DFT results

r2SCAN meta-GGA run on wurtzite ZnTe (P63mc), +2% biaxial strain in the (11-20) plane (remark: without LO-TO splitting) finished: highest zone-center phonon = 172 cm⁻¹; vs experiment: unstrained ZnTe (F-43m): highest zone-centre phonon 176.8 cm⁻¹ (inelastic neutron scattering at room temperature)
DFT (PBEsol) run on HfTi4Mn (C2/m), -3.6% isotropic strain within the (001) plane finished: volume = 15 Å³ per atom